- IrMn in Pm-3m: GGA-PBEsol volume 13.5 A^3/atom [expt.: IrMn (P4/mmm): volume 13.53 Å³/atom (diffraction)]
- Ag9InSnBi in P3m1: AM05 volume 18.8 A^3/atom
- Pb3Ti2SnO9 in P4mm, biaxially strained by -2.4% in the (001) plane, cell otherwise fixed: GGA-PBEsol E_strained − E_unstrained 19.05 meV per atom, average in-plane stress (σ_xx + σ_yy)/2 (tensile > 0) -9.994 GPa
- PbSiP2 in R3m, -1.6% biaxial strain in the (0001) plane: PBE+D3(BJ) (remark: doubtful) c 25.34 angstrom
- perovskite-type RbNbO3 in Amm2, -2.4% uniaxial strain along [001]: PBE0 calculated band-gap energy 4.06 eV
- Nb2CN in C2/m: r²SCAN volume 11.0 A^3/atom
- G-phase Ti6Ni16Ge7: GGA-PBEsol unit-cell edge length a 11.26 angstrom, mass density 8.081 g/cm3, average nearest-neighbor distance ⟨d_NN⟩ 2.376 angstrom, shortest Ti–neighbor distance in the first coordination shell 2.664 angstrom, distance from Ti to its farthest first-shell neighbor 3.362 angstrom [expt.: a = 11.421 Å (Mg6Cu16Si7 type)]
- CaFe2O4 in Cmcm: rigid-ion Morse (force field) volume 10.3 A^3/atom
- Ag2CuSn in Pmm2: LDA softest optical mode frequency at q = 0 (negative if unstable) 76.68 cm^-1
- Co3Ni2Si10 in C2/m, +3% strain along [010], no Poisson relaxation: GGA-PBE average nearest-neighbor distance ⟨d_NN⟩ 2.323 angstrom, shortest Ni–neighbor distance in the first coordination shell 2.343 angstrom, distance from Ni to its farthest first-shell neighbor 2.382 angstrom
- NbNiAl2 in I-4m2, +2% uniaxial strain along [100]: GGA-PBE D(E) averaged from about 0.2 eV below to about 0.2 eV above E_F 0.861 states/eV per atom, average Fermi velocity 2.884 10⁵ m/s, E_strained − E_unstrained 0.942 meV per atom, uniaxial stress σ (positive in tension) 1.198 GPa
- NbTaC2 in R-3m: PW91 D(E) averaged from about 0.2 eV below to about 0.2 eV above E_F 0.343 states/eV per atom, average Fermi velocity 7.275 10⁵ m/s
- La6ZnInC2 in P4/mmm: GGA-PBE calculated band-gap energy 0.00 eV
- ordered Si0.1Ge0.9 in Cm: PET-OMAD-S (machine-learned potential) Hill shear modulus 40.83 GPa, VRH Young's modulus 101.7 GPa, Poisson's ratio (Voigt–Reuss–Hill average) 0.246, H_V (empirical estimate) 6.166 GPa, longitudinal sound velocity v_l (polycrystalline) 4.902 km s⁻¹, polycrystalline shear wave velocity 2.846 km s⁻¹
- Sc2ZnSnO6 in P-6m2: MACE-MPA-0 (machine-learned potential) (remark: without LO-TO splitting) top zone-centre optical mode 633 cm^-1
- Sr2ZrTiO6 in Fm-3m: GGA-PBEsol volume 12.9 A^3/atom
- InAlO3 in R3m: GW (G0W0@PBE) calculated band-gap energy 3.96 eV
- MgZnO2 in Pm, -1% biaxial strain in the (010) plane: GLLB-SC m_h* (harmonic average over directions) 1.143 m_0
- ScFeRh in Imma, (001) plane strained biaxially by +3%: GGA-PBE volume 15.9 A^3/atom
- NbW2S6, isolated sheet, uniaxial Δa/a_0 = -1.2%, with a the shortest lattice vector: GGA-PBE D(E) averaged from about 0.2 eV below to about 0.2 eV above E_F 0.353 states/eV per atom, E_strained − E_unstrained 1.878 meV per atom, uniaxial stress (tension positive) -1.590 N/m
- NbAlB4 in Pmmm, (100) plane strained biaxially by -1.2%: GGA-PBE distance from B to its farthest first-shell neighbor 1.788 angstrom, strain perpendicular to the (100) plane 0.455 %
- silver aluminum oxide in Pna21, pressurized to 8 GPa: r2SCAN+D3(BJ) volume 11.8 A^3/atom [expt.: AgAlO2 (Pna21) at ambient pressure: volume 12.73 Å³/atom (diffraction)]
- ordered WSe1.25Te0.75 in Cm, (100) plane strained biaxially by +2.4%: rev-vdW-DF2 calculated min. direct gap 0.966 eV
- ordered Cu2Sb0.5As0.5 in P4mm: GGA-PBE calculated band-gap energy 0.00 eV
- orthorhombic tridymite (silicon dioxide) in C2221, (001) plane strained biaxially by +0.75%: GGA-PBEsol distance from Si to its farthest first-shell neighbor 1.621 angstrom, strain perpendicular to the (001) plane 0.054 %
- Si5C3Ge2 in R3m, (0001) plane strained biaxially by +3%: GGA-PBE (remark: doubtful) E_strained − E_unstrained 13.28 meV per atom
- Sc2TaNbO8 in P2, -1.5% uniaxial strain along [001]: GGA-PBE calculated min. direct gap 3.766 eV
- Nb2MoWS8, isolated sheet, under an in-plane biaxial strain of -0.5%: PET-OMat-S (machine-learned potential) E_strained − E_unstrained 0.716 meV per atom, mean in-plane 2D stress (positive = tensile) -0.748 N/m
- Pb2SbVO6 in Pmm2, +0.5% [010] uniaxial strain: GGA-PBEsol volume 13.2 A^3/atom
- SrSnS3 in R3m: SCAN calculated min. direct gap 0.593 eV
- La6AgIn in P-6m2: MACE-MPA-0 (machine-learned potential) elastic stiffness c44 11.06 GPa
- RuNiGa2 in P4/mmm, +1.5% shear strain between [100] and [001]: LDA average nearest-neighbor distance ⟨d_NN⟩ 2.503 angstrom, shortest Ni–neighbor distance in the first coordination shell 2.493 angstrom, distance from Ni to its farthest first-shell neighbor 2.971 angstrom